Simulation summary

Calculations on Cu2InAlTe4 (I-4) with BEEF-vdW yield an energy of formation of -0.30 eV/atom.

With DFT-r2SCAN, we obtain for BaMgPt2In (I-4m2) a resistivity from phonons at 300 K (in the basal plane) of 16.66 μΩ cm, a resistivity from phonons at 300 K (along c) of 17.58 μΩ cm, an electron-phonon coupling constant λ of 0.334 and an electrons' mean free path at 300 K of 9.618 nm.

Calculations on HfPtAg2 (I4/mmm) (using the HfPtPd2 cell parameters) with LAK yield a computed band gap of 0.00 eV.

With DFT-PBEsol, we obtain for Ir2ZnGa (I4/mmm) a volume of 13.5 Å³/atom.

Calculations on NiAs-type nickel monotelluride with PET-OMAD-S (machine-learned potential) yield a bulk modulus of 108 GPa. As measured, NiTe (P63/mmc) has a bulk modulus of 103 GPa.

Calculations on Cd2Hg2SeS3 (C2) with DFT-HSE06 yield a hole mass (harmonic mean over directions) of 0.232 m_e and an energy of mixing from CdHgSe2 and CdHgS2 in the I-42d structure of 3.262 meV/atom.

With PET-MAD-S 1.6 (machine-learned potential), we obtain for Li2ScTlS2Se2 (P1) ([010] axis strained uniaxially by -0.75%) a lowest optical phonon at the zone centre (negative if imaginary) of 65.93 cm⁻¹.

Calculations on IrWO5 (I4mm) with DFT-HSE06 yield a density of states within about 0.2 eV of the Fermi level of 0.206 states/eV per atom, a spin polarisation near the Fermi level of -99.72 % and a largest spin moment on one atom of 1.465 μB.

Calculations on Sr2MnSnO6 (I4/m) with DFT-HSE06 yield a computed band gap of 2.07 eV.

Calculations on CaPbO3 (calcium metaplumbate) (C2/m) with DFT-PBEsol yield a volume of 15.2 Å³/atom.

With DFT-r2SCAN, we obtain for RbCrS2 (R3m) ((10-10) biaxial strain, ε_∥ = +2%, ε_⊥ = 0) a lowest optical phonon at the zone centre (negative if imaginary) of 76.80 cm⁻¹.

With PET-OMAD-S (machine-learned potential), we obtain for Ta3MoAs4 (C2) a shear modulus (Hill average) of 88.86 GPa, a Young's modulus (Hill average) of 229.1 GPa, a Poisson's ratio (Hill average) of 0.289, a longitudinal speed of sound in a polycrystal of 5.076 km/s, a transverse speed of sound in a polycrystal of 2.765 km/s and an elastic Debye temperature of 358.8 K.

With rVV10, we obtain for Ga2TeS (P63mc) (pressure: 4 GPa) (remark: without LO-TO splitting) a top optical phonon of 311 cm-1.

With DFT-HSE06, we obtain for BaSrMg4Ag6 (P6/mmm) a bulk modulus of 43 GPa.

With DFT-PBEsol, we obtain for coesite (silicon dioxide) ((010) biaxial strain, ε_∥ = +1%, ε_⊥ = 0) a computed smallest direct gap of 5.621 eV. Experiment gives unstrained SiO2 (P42/mnm) an optical gap of 8.75 eV (single crystal, 290 K, optical absorption threshold).

With AM05, we obtain for CuInS2 (copper indium disulfide) (R3m) (remark: doubtful: it includes the strain energy of another functional's geometry) an energy of formation of -0.39 eV/atom. Experiment gives CuInS2 (I-42d) a formation enthalpy of -222 kJ/mol (give or take 0.034, from 902 to 1,110 K, by Knudsen-cell mass spectrometry).